Calculated properties

Task: estimate the r2SCAN result for Ti3Nb intermetallic (space group Pmmn, no. 59).
Answer: DOS within ~0.4 eV of EF 1.245 states/eV per atom

Q: What does HSE06+D3 give for Ga1 Sb1 Se2 Te1 (space group R3m, no. 160)?
A: The V/N is 28.3 Å³/atom.

Task: estimate the LDA result for a 2D sheet of Mn1 Se1 Te1 (remark: doubtful: it includes the strain energy of another functional's geometry).
Answer: formation energy from the elements -0.10 eV atom⁻¹

Task: estimate the PBEsol result for the barium lanthanum copper selenide BaLaCuSe3 (space group P21/m, no. 11).
Answer: V/N 28.2 Å³/atom

Task: estimate the HSE06 result for the magnesium mercury cadmium selenide MgHgCd2Se4 (space group P2221, no. 17) (2/2 superlattice).
Answer: calculated density 5.590 g/cm^3, mean distance to the closest neighbouring atom 2.621 Å, a-axis length 6.092 Å, lattice parameter b 12.21 Å, length of lattice vector c 6.117 Å and mean nearest-neighbour (NN) distance of magnesium for a coordination number of 4 2.580 Å

Q: What does PBEsol give for the lanthanum zirconium titanium silicide La2ZrTiSi2 (space group P-4m2, no. 115)?
A: The formation energy from the elements is -0.60 eV atom⁻¹.

Task: estimate the r2SCAN+D3(BJ) result for the copper thallium indium selenide Cu2TlInSe4 (space group I-4, no. 82) (1/1 superlattice) (remark: doubtful: it includes the strain energy of another functional's geometry).
Answer: formation energy from the elements -0.41 eV atom⁻¹

Q: What does PET-OMAD-S (machine-learned potential) give for the barium strontium zinc silicide BaSrZn2Si2 (space group P4mm, no. 99)?
A: The Hill-averaged shear modulus GH is 25.97 GPa, the modulus of elasticity (Hill average) is 64.45 GPa, the c11 is 78.76 GPa, the c12 is 25.90 GPa, the c13 is 28.69 GPa and the c33 is 54.14 GPa.

Task: estimate the HSE06 result for the lanthanum yttrium aluminum oxide LaYAl2O6 (space group P4/mmm, no. 123) (2/2 superlattice).
Answer: V/N 10.4 Å³/atom

Task: estimate the HISS result for YNi2In intermetallic (space group Pmma, no. 51).
Answer: calculated band-gap energy 0.00 eV

Task: estimate the rev-vdW-DF2 result for Br1 Hf1 I5 Ti1 (space group Cm, no. 8) (1/1 superlattice).
Answer: formation energy from the elements -1.26 eV atom⁻¹

Task: estimate the r2SCAN result for Br2 Cl4 Cs1 Rb1 (space group P-3m1, no. 164) (3/3 superlattice).
Answer: V/N 32.1 Å³/atom

Q: What does SCAN give for NbRuO4 (space group Pmn21) (2 + 2 superlattice)?
A: The DOS within ~0.4 eV of EF is 0.367 states/eV per atom.

Q: What does TPSS give for CaRu2Ni3 intermetallic (space group P6/mmm, no. 191)?
A: The DOS within ~0.4 eV of EF is 1.378 states/eV per atom, the spin polarization near EF is -24.36 % and the maximum local spin moment is 0.633 Bohr magnetons.

Task: estimate the PET-OMat-S (machine-learned potential) result for La2Ni2Au (space group Cmmm).
Answer: formation energy from the elements -0.55 eV atom⁻¹

Q: What does optB88-vdW give for 1T-PtSe2 (space group P-3m1)?
A: The c33 is 24.94 GPa, the c44 is 19.13 GPa and the Poisson's ratio from the Hill-averaged bulk and shear moduli is 0.249.
When PtSe2 (layered, P-3m1) is measured, the C33 is 31.8 GPa (film, low-frequency Raman and coherent phonon spectroscopy).

Task: estimate the LDA result for a 2D sheet of nickel gallium telluride Ni3GaTe2 (bilayer, 180° twist, Te on top of Te).
Answer: DOS within ~0.2 eV of EF 0.626 states/eV per atom and interlayer binding energy of the bilayer 0.201 J m⁻²

Q: What does r2SCAN give for ScCu2Ag2Sn intermetallic (space group Imm2, no. 44) (1/1 superlattice)?
A: The V/N is 17.1 Å³/atom.

Task: estimate the PET-MAD-S 1.6 (machine-learned potential) result for As1 Lu2 Sb1 (space group R-3m, no. 166).
Answer: formation energy from the elements -1.46 eV atom⁻¹

Q: What does r2SCAN+D3(BJ)+SOC give for Ge1 Si1 Y1 (space group P6/mmm, no. 191) (2/2 superlattice)?
A: The formation energy from the elements is -0.55 eV atom⁻¹.

Task: estimate the PBEsol result for TiNbCo4 intermetallic (space group F-43m, no. 216) (1/1 superlattice).
Answer: DOS within ~0.4 eV of EF 1.442 states/eV per atom, spin polarization near EF -8.62 % and maximum local spin moment 0.350 Bohr magnetons

Q: What does PET-OMat-S (machine-learned potential) give for Ge1 Ir2 Nb1 Si1 Ti1 (space group P3m1, no. 156) (1/1 superlattice)?
A: The V/N is 15.1 Å³/atom.

Q: What does r2SCAN give for Mn2FePb3 intermetallic (space group Cmmm, no. 65) (remark: doubtful: it includes the strain energy of another functional's geometry)?
A: The formation energy from the elements is 0.24 eV atom⁻¹.

Q: What does r2SCAN give for Au2InSn (space group P-6m2) (3 + 3 superlattice) (remark: doubtful: differences from other cells or methods may come from unequal k-meshes, smearings or other settings)?
A: The bulk modulus B is 86 GPa.

Q: What does optPBE-vdW give for AuAlZn (space group P4/nmm) (1 + 1 superlattice)?
A: The V/N is 19.0 Å³/atom.

Task: estimate the PBEsol result for B1 C1 Li1 (space group P63/mmc, no. 194).
Answer: harmonic average of the effective mass of holes over crystal directions 0.601 mₑ

Q: What does HSE06 give for the ruthenium arsenide Ru3As2 (space group P-3m1, no. 164)?
A: The formation energy from the elements is -0.27 eV atom⁻¹.

Task: estimate the SevenNet-l3i5 (machine-learned potential) result for ScNiGa intermetallic (space group Imma, no. 74).
Answer: V/N 15.5 Å³/atom

Task: estimate the HSE06 result for Co3Ni intermetallic (space group P4/mmm, no. 123).
Answer: DOS within ~0.4 eV of EF 0.413 states/eV per atom, spin polarization near EF -54.03 % and maximum local spin moment 1.993 Bohr magnetons

Task: estimate the r2SCAN result for Br1 Cl1 H2 O2 Sr2 (space group P3m1, no. 156).
Answer: a-axis length 4.175 Å, length of lattice vector c 10.26 Å, calculated density 3.479 g/cm^3, mean distance to the closest neighbouring atom 1.826 Å and mean nearest-neighbour (NN) distance of strontium for a coordination number of 3 2.497 Å

Task: estimate the r2SCAN result for MoW intermetallic (space group P4/nmm, no. 129) (4/4 superlattice).
Answer: DOS within ~0.4 eV of EF 0.525 states/eV per atom, Poisson's ratio from the Hill-averaged bulk and shear moduli 0.302, longitudinal wave speed cL in a polycrystal 5.688 km s⁻¹, isotropic aggregate VS 3.028 km s⁻¹ and ΘD (elastic) 401.7 K

Task: estimate the PBEsol result for Ta5Nb5Ru2 intermetallic (space group P2/m, no. 10) (1/1 superlattice).
Answer: formation energy from the elements -0.19 eV atom⁻¹